r2SCAN gives rhombohedral Cu₈ScBa (R3m, #160) a V/N of 17.7 Å^3/atom.

PBE predicts that rhombohedral ThYN₂ (R3̄m, #166) has a V/N of 16.1 Å^3/atom.

r2SCAN gives hexagonal Ga₂MgCaC₆ (P6mm, #183) a V/N of 13.0 Å^3/atom.

r2SCAN predicts that L10 PdZn (P4/mmm) has a V/N of 13.9 Å^3/atom. Measurements on it find a volume of 14.06 Å³/atom (diffraction).

r2SCAN+rVV10 gives SnS2 (P63/mmc) a V/N of 25.8 Å^3/atom.

r2SCAN+D4 gives orthorhombic LaTeBr (Pmmn, #59) a V/N of 39.8 Å^3/atom.

r2SCAN+rVV10 predicts that rhombohedral GaTlF₆ (R3̄, #148) has a V/N of 12.8 Å^3/atom.

r2SCAN+rVV10 gives Pb2MgWO6 (Fm-3m) a V/N of 12.5 Å^3/atom. In experiments on Pb2MgWO6 (Pnma), the volume is 12.88 Å³/atom (diffraction).

r2SCAN+rVV10 gives TlBiO2 (P2/c) a V/N of 19.9 Å^3/atom.

r2SCAN+rVV10 gives rhombohedral MgPbO₃ (R3̄, #148) a V/N of 12.1 Å^3/atom.

r2SCAN predicts that monoclinic HgBaRb₂F₆ (P2₁, #4) has a V/N of 20.5 Å^3/atom.

r2SCAN predicts that tetragonal Rh₄La₃Si₄ (I4/mmm, #139) has a V/N of 19.8 Å^3/atom.

r2SCAN predicts that hexagonal GaIrCa₂C₆ (P6̄m2, #187) has a V/N of 13.7 Å^3/atom.

r2SCAN predicts that hexagonal GaCuLa₃S₇ (P6₃, #173) has a V/N of 22.8 Å^3/atom.

PBE predicts that hexagonal Os₂Th₂I (P6̄m2, #187) has a V/N of 28.4 Å^3/atom.

r2SCAN gives orthorhombic PbPtRuTh₂ (Pmc2₁, #26) a V/N of 23.9 Å^3/atom.

r2SCAN gives TiTa3B4 (Amm2) a V/N of 11.0 Å^3/atom.

r2SCAN gives monoclinic GeSi₉C₁₀ (Cm, #8) a V/N of 10.5 Å^3/atom.

r2SCAN+rVV10 predicts that cubic RbCsH₂ (Fm3̄m, #225) has a V/N of 24.6 Å^3/atom.

r2SCAN gives rhombohedral Sc₂CuKS₄ (R3m, #160) a V/N of 20.5 Å^3/atom.

r2SCAN predicts that hexagonal Li₂Na (P6₃/mmc, #194) has a V/N of 27.1 Å^3/atom.

PBE gives orthorhombic Au₃Ca₂ (Cmcm, #63) a V/N of 24.6 Å^3/atom.

r2SCAN gives monoclinic ScNaO₂ (C2/c, #15) a V/N of 11.3 Å^3/atom. In the lab, ScNaO2 (R-3m) shows a volume of 11.77 Å³/atom (diffraction).

r2SCAN predicts that hexagonal Mg₂La (P6₃/mmc, #194) has a V/N of 28.4 Å^3/atom. When Mg2La (Fd-3m) is measured, the volume is 28.14 Å³/atom (diffraction).

r2SCAN predicts that hexagonal Ir₆ScP₄ (P6̄, #174) has a V/N of 14.5 Å^3/atom.

r2SCAN+U predicts that orthorhombic MoNbNaO₆ (Ima2, #46) has a V/N of 15.6 Å^3/atom.

PBEsol predicts that monoclinic Zn₂Ba₄SiSb₃ (Cm, #8) has a V/N of 33.4 Å^3/atom.

HSE06+D3 predicts that rhombohedral PbAsO₃Cl (R3̄, #148) has a V/N of 16.4 Å^3/atom.

r2SCAN+rVV10 gives HgHf2TiS6 (R-3) a V/N of 28.0 Å^3/atom.

r2SCAN gives tetragonal TiScLiO₄ (P4₁22, #91) a V/N of 11.2 Å^3/atom.

r2SCAN+rVV10 gives rock-salt ScP a V/N of 18.7 Å^3/atom. In the lab, ScP (Fm-3m) shows a volume of 18.74 Å³/atom (diffraction).

r2SCAN predicts that rhombohedral Mo₆LaSe₈ (R3̄, #148) has a V/N of 21.3 Å^3/atom.